DFT results

According to DFT (PBEsol), Mn₂GaB (space group Pmn2₁, #31) has a near-Fermi-level density of states (DOS, window half-width ≈ 0.2 eV) of 0.616 states/eV per atom, a spin polarization near E_F of 8.35 % and a largest local magnetic moment (spin contribution) of 2.130 μB.

Experiment gives Co (cubic close-packed (fcc), nanocrystalline, Fm-3m) an ordered moment of 1.8 μB (film, 21.6 nm, for Co, 300 K, SQUID magnetometry). At the DFT-LDA level, fcc cobalt shows a near-Fermi-level density of states (DOS, window half-width ≈ 0.2 eV) of 1.228 states/eV per atom, an avg. Fermi velocity v_F of 3.532 10⁵ m/s, a spin polarization near E_F of -63.68 % and a largest local magnetic moment (spin contribution) of 1.569 μB.